Formula	Symmetry	System	Theory	Remark	Result	measured
Mg2HfRh4In	P4/mmm	-	PBEsol	-	lowest zone-center optical phonon frequency (negative if imaginary) 104.6 cm-1; phonon-induced electrical resistivity parallel to the basal plane at 300 K 6.339 μΩ-cm; ρ_ph(300 K) along c 5.347 μΩ-cm; λ 0.077; electron mean free path at 300 K 43.37 nm	-
CuIn4AlS8	P-42m	-	HISS+SOC	without LO-TO splitting	highest optical phonon frequency at Γ 459 cm-1	-
BaCdCuAs2	I-4m2	-	PBEsol	without LO-TO splitting	highest optical phonon frequency at Γ 190 cm-1	-
zinc-blende InBi	-	-	LDA	-	mean atomic volume 37 Å³ per atom	InBi (P4/nmm): volume 29.88 Å³/atom (diffraction)
KYS2	P-3m1	at the lattice parameters of KBiS2	HSE06	-	calculated band-gap energy 3.6 eV	KYS2 (R-3m): band gap 4.01 eV (doped, band edge in photoluminescence excitation)
CsCdAs	P4/nmm	-	PET-MAD-S 1.6 (machine-learned potential)	-	lowest zone-center optical phonon frequency (negative if imaginary) 54.13 cm-1; isotropic average of the lattice thermal conductivity tensor at 300 K 1.277 W m⁻¹ K⁻¹; κ_L (⊥ c, 300 K) 1.635 W m⁻¹ K⁻¹; κ_L along the c axis at 300 K 0.562 W m⁻¹ K⁻¹; orientation-averaged phonon thermal conductivity at 300 K for isotopically pure material 1.279 W m⁻¹ K⁻¹	-
CaGa2O4	P2_1/m	at the lattice parameters of CaAl2O4	PBEsol	without LO-TO splitting	highest optical phonon frequency at Γ 780 cm-1	-
TiPt5P	P4/mmm	-	PET-OMat-S (machine-learned potential)	-	isotropic shear modulus μ (Hill approximation) 70.76 GPa; modulus of elasticity (Hill average) 191.1 GPa; c11 294.9 GPa; c12 178.0 GPa; c13 163.4 GPa; c33 318.1 GPa	-
Ge2Si	I-4m2	+1.5% shear strain between [001] and [110]	PBEsol	-	calculated minimum direct band gap 0.356 eV	-
Sr2STe	P4/mmm	at the lattice parameters of Ba2STe	vdW-DF-C09	-	lowest zone-center optical phonon frequency (negative if imaginary) -42.23 cm-1	-
Au9CdIn2	P-3m1	-	HSE06	-	DOS within ~0.4 eV of E_F 0.254 states/eV per atom	-
ZrTaGaC	P-3m1	-	OFR2	-	DOS within ~0.2 eV of E_F 0.297 states/eV per atom	-